Computed values

Q: What does DFT-LDA give for Ta2VC3 (space group I4/mmm)?
A: The volume is 10 Å3/atom.

Task: estimate the DFT (PBEsol) result for α-Mg2SiO4 (uniaxially strained by +0.8% along [100]).
Answer: volume 10 Å3/atom
When unstrained Mg2SiO4 (Pnma) is measured, the volume is 10.34 Å³/atom (296 K, diffraction).

Task: estimate the DFT (PBE) result for trigonal Si2CGe (space group No. 156).
Answer: volume 15 Å3/atom

Q: What does PET-OMAD-S (machine-learned potential) give for trigonal Al5InN3As3 (space group No. 156)?
A: The volume is 16 Å3/atom.

Q: What does DFT (PBEsol) give for PbGeCSi (space group R3m) (at 16 GPa)?
A: The volume is 16 Å3/atom.

Task: estimate the SevenNet-0 (machine-learned potential) result for monoclinic AuLiO2 (space group No. 15).
Answer: volume 14 Å3/atom

Q: What does DFT (PBEsol) give for SrAg3AuSb2 (space group R3m)?
A: The volume is 22 Å3/atom.

Q: What does DFT (PBEsol) give for orthorhombic WNbO4 (space group No. 65) (+3.6% (001) biaxial strain)?
A: The volume is 12 Å3/atom.

Q: What does PET-OMat-S (machine-learned potential) give for cotunnite-type MgH2?
A: The volume is 8 Å3/atom.
Experimentally, MgH2 (P42/mnm) has a volume of 10.27 Å³/atom (diffraction).

Q: What does PBEsol+U give for HfZr3O8 (space group Cmmm)?
A: The volume is 13 Å3/atom.

Q: What does DFT (PBEsol) give for In2TeS (space group Ima2) (at 1 GPa)?
A: The volume is 27 Å3/atom.

Q: What does DFT (PBE) give for Cu6S2HCl (space group C2)?
A: The volume is 15 Å3/atom.

Task: estimate the MACE-MPA-0 (machine-learned potential) result for orthorhombic TaScO4 (space group No. 65) (-1% (100) biaxial strain).
Answer: volume 12 Å3/atom

Task: estimate the DFT (PBEsol) result for hollandite-type Ru4RbO8 (+2.4% (001) biaxial strain).
Answer: volume 12 Å3/atom

Task: estimate the PET-MAD-S 1.6 (machine-learned potential) result for orthorhombic AlZrHf2 (space group No. 25) (-0.8% (010) biaxial strain).
Answer: volume 21 Å3/atom

Task: estimate the vdW-DF result for tetragonal MgGeAs2 (space group No. 122).
Answer: volume 27 Å3/atom

Task: estimate the DFT (PBEsol) result for tetragonal Ta2Zr (space group No. 139).
Answer: volume 19 Å3/atom

Q: What does DFT (PBE) give for tetragonal Zn5Rh2Mn6 (space group No. 121)?
A: The volume is 14 Å3/atom.

Task: estimate the PBE+D3(BJ) result for orthorhombic In3NSb2 (space group No. 71).
Answer: volume 23 Å3/atom

Q: What does DFT (PBEsol) give for Ba2FeSnO6 (space group P4/mmm) (-1.5% uniaxial strain along [001])?
A: The volume is 13 Å3/atom.

Task: estimate the PBE+D3(BJ) result for W2TaReS8 (space group P-6m2) (+1% uniaxial strain along [11-20]).
Answer: volume 18 Å3/atom

Q: What does DFT-LDA give for cubic TlP (space group No. 221)?
A: The volume is 21 Å3/atom.

Q: What does PET-OMat-S (machine-learned potential) give for LaOCl (space group P4/nmm)?
A: The volume is 20 Å3/atom.
In the lab, it shows a volume of 19.46 Å³/atom (diffraction).

Task: estimate the DFT (PBE) result for monoclinic WTaSi4 (space group No. 12).
Answer: volume 14 Å3/atom

Q: What does DFT (PBE) give for Zr3Si3N8 (space group P-6) (+1.6% biaxial strain in the (0001) plane)?
A: The volume is 14 Å3/atom.

Task: estimate the PET-OMat-S (machine-learned potential) result for YNi2Al3 (space group P6/mmm) (-3% biaxial strain in the (11-20) plane).
Answer: volume 15 Å3/atom

Task: estimate the MACE-MPA-0 (machine-learned potential) result for rhombohedral Cu2Ni3Co2 (space group No. 160).
Answer: volume 11 Å3/atom

Q: What does DFT-LDA give for trigonal ZnMgO2 (space group No. 156) (uniaxially strained by +2.4% along [0001])?
A: The volume is 11 Å3/atom.

Q: What does PET-OMat-S (machine-learned potential) give for trigonal Sn2Pd4Au3 (space group No. 164)?
A: The volume is 21 Å3/atom.

Q: What does DFT (PBE) give for orthorhombic Zn3Ge3P4F4 (space group No. 44)?
A: The volume is 19 Å3/atom.

Task: estimate the PET-OMAD-S (machine-learned potential) result for trigonal HgAg5 (space group No. 156).
Answer: volume 17 Å3/atom

Q: What does SevenNet-0 (machine-learned potential) give for monoclinic Al2Ga3BN6 (space group No. 8) (P = 6 GPa)?
A: The volume is 10 Å3/atom.